Computed values

Zr4C2SeS (P-3m1), 2 + 2 superlattice
functional: LDA
volume: 15.2 A^3/atom

orthorhombic NaAgAuAs (Amm2), superlattice with 1/1 periodicity
functional: PBEsol
density of states within about 0.4 eV of the Fermi energy: 0.145 states/eV per atom

NiFe (P-6m2)
functional: PBEsol
volume: 10.7 A^3/atom
measured: NiFe (P4/mmm): volume = 11.49 Å³/atom (diffraction)

tetragonal ordered Rb2K0.5Na0.5AuO (P4/mmm), superlattice with 1/1 periodicity
functional: SevenNet-l3i5 (machine-learned potential)
volume: 31.6 A^3/atom

ordered InSe0.5S0.5, two-dimensional (2D) nanosheet, 180°-twisted bilayer with Se in the hollow position
functional: LDA
remark: doubtful
valence band maximum below the vacuum level: 6.18 eV

FeB-type hafnium monosilicide
functional: r²SCAN
volume: 16.9 A^3/atom
measured: volume = 16.97 Å³/atom (diffraction)

bismuth sulphide (Bi2S3), two-dimensional (2D) nanosheet, two monolayers in the same orientation, sulfur above bismuth
functional: PBE+D3
electron affinity: 5.45 eV

monoclinic ordered Sn0.25Ge0.75Se0.5S0.5 (Pm), superlattice with 1/1 periodicity
functional: PET-OMat-S (machine-learned potential)
formation energy: -0.26 eV per atom

rhombohedral ordered Zn0.5Hg0.5HfO3 (R32), superlattice with 1/1 periodicity
functional: MACE-MPA-0 (machine-learned potential)
θD from the mean sound velocity: 404.7 K

WSSe, two-dimensional (2D) nanosheet, two stacked monolayers, same orientation, selenium over hollow sites
functional: vdW-DF
adhesion energy between the two layers: 0.306 J/m2

monoclinic RuPtNi2Si4 (Pm), superlattice with 2/2 periodicity
functional: PBE
formation energy: -0.57 eV per atom

trigonal HgPbMg2Se4 (P3m1), superlattice with 2/2 periodicity
functional: MS2
electron effective mass m*: 0.15 m_e